Computed values

| compound | symmetry | measured | method | modulus of rigidity [GPa] | elastic modulus (E) [GPa] |
|---|---|---|---|---|---|
| trigonal HgO6Sb2 | P-31m | - | r²SCAN | 34 | 94 |
| rhombohedral Al4MnNi3 | R-3m | - | r²SCAN | 53 | 141 |
| trigonal BaBi2O6 | P-31m | - | r²SCAN | 32 | 84 |
| tetragonal O6Ra8Sn | I4/mmm | - | r²SCAN | 22 | 57 |
| monoclinic Be2N4SiSn | Pc | - | r²SCAN | 131 | 323 |
| tetragonal B2Ti | I41/amd | B2Ti (P6/mmm): shear modulus = 264.3 GPa, Young's modulus = 510 GPa (fibre, tensile) | r²SCAN | 276 | 616 |
| tetragonal CsIn2SbSe2 | P-4m2 | - | r2SCAN+rVV10 | 16 | 42 |
| monoclinic AlMnSi | C2/c | - | r²SCAN | 125 | 308 |